Simulation summary

Task: estimate the r²SCAN+rVV10 result for the Rb2Se2S(001) surface (Cmc2_1, orthorhombic).
Answer: E_surf 0.2 J/m²

Q: What does r2SCAN meta-GGA give for the Pd5CeAs(01-12) surface (R-3, rhombohedral)?
A: The E_surf is 1.4 J/m².

Q: What does r²SCAN+U give for Sr2FeO4 (I4/mmm)?
A: The B_0 is 126 GPa.

Task: estimate the band alignment in G0W0 (on r²SCAN's bands) result for the MoBi2O6(110) surface (C2/m, monoclinic) (remark: about 1.1 eV more on a face of like energy; the crystal distorts in a learned potential).
Answer: G0W0 ionization potential 6.75 eV and G0W0 electron affinity of the most stable surface 4.09 eV

Q: What does r2SCAN meta-GGA give for the lead zinc niobate(010) surface (Cm, monoclinic)?
A: The E_surf is 0.8 J/m².

Q: What does r2SCAN meta-GGA give for zabuyelite (lithium carbonate) (C2/c, monoclinic)?
A: The cell volume per atom is 10 Å³ per atom.
Experimentally, it has a volume of 9.74 Å³/atom (diffraction).

Task: estimate the r²SCAN+U+rVV10 result for LiNi2O4 (Imma).
Answer: cell volume per atom 9 Å³ per atom

Q: What does r²SCANh give for NbZrO4F (P222_1, orthorhombic)?
A: The calculated bandgap is 4.5 eV.

Q: What does G0W0 with spin-orbit coupling give for Cs4Ge3I10 (I4/mmm)?
A: The calculated bandgap is 1.1 eV.

Q: What does r²SCAN+rVV10 give for InCd3Y4 (R-3m, rhombohedral)?
A: The total magnetic moment per atom is 0.0 μB/atom.

Q: What does r²SCAN+rVV10 give for AlGa2AsTe3 (Cm, monoclinic)?
A: The cell volume per atom is 28 Å³ per atom.

Q: What does HSEsol give for Nb7NiBa8O28 (Cm, monoclinic) (remark: the magnetic order is undecided)?
A: The total magnetic moment per atom is 0.1 μB/atom.

Task: estimate the r2SCAN meta-GGA result for rubidium barium phosphate (Pnma, orthorhombic).
Answer: cell volume per atom 16 Å³ per atom

Q: What does DD-r²SCANH with spin-orbit coupling give for Bi3SbS6 (P2_1/m, monoclinic)?
A: The smallest vertical gap relative to the band gap E_g, both from DD-r2SCANH is 0.05 eV.

Task: estimate the r²SCAN+rVV10 result for Au4Pd3 (Immm, orthorhombic).
Answer: degree of elongation of the equilibrium particle shape 1.04, flatness of the Wulff construction 1, mean surface energy of the equilibrium morphology 1.626 J/m², ΔE_f (5 nm particle) 0.107 eV atom⁻¹ and sphericity of the Wulff shape 0.93

Task: estimate the r2SCAN meta-GGA result for LaO(O2) (Cmcm).
Answer: B_0 98 GPa

Task: estimate the r²SCAN+U result for NiZn2SeO6 (R3, rhombohedral).
Answer: calculated bandgap 1.3 eV

Q: What does r²SCAN+rVV10 give for the Y2CaO2(103) surface (I4/mmm, tetragonal)?
A: The work function Φ is 3.0 eV.

Q: What does r²SCAN+U give for W3MnLi4O12 (P1, triclinic)?
A: The cell volume per atom is 10 Å³ per atom.

Task: estimate the r²SCAN+U result for CrCsF4 (P-62m, hexagonal).
Answer: total magnetic moment per atom 0.0 μB/atom

Q: What does r2SCAN meta-GGA give for the CeScSi-type TiTbGe(001) surface?
A: The work function Φ is 2.4 eV.

Q: What does r2SCAN meta-GGA give for Sc6SbSe3 (P21/m)?
A: The crystallographic density D_x is 4.66 g/cm³, the formation energy ΔE_cp relative to the most competing phases is 94 meV per atom, the cohesion energy is 4.71 eV atom⁻¹ and the total DOS at the Fermi energy is 0.61 per eV per atom.

Task: estimate the r2SCAN meta-GGA result for Zr4PbC3 (R-3m).
Answer: crystallographic density D_x 7.95 g/cm³, formation energy ΔE_cp relative to the most competing phases 22 meV per atom, cohesion energy 6.95 eV atom⁻¹ and total DOS at the Fermi energy 0.31 per eV per atom

Task: estimate the r2SCAN meta-GGA result for the (103) surface of TiWCu (P4/nmm).
Answer: E_surf 2.6 J/m²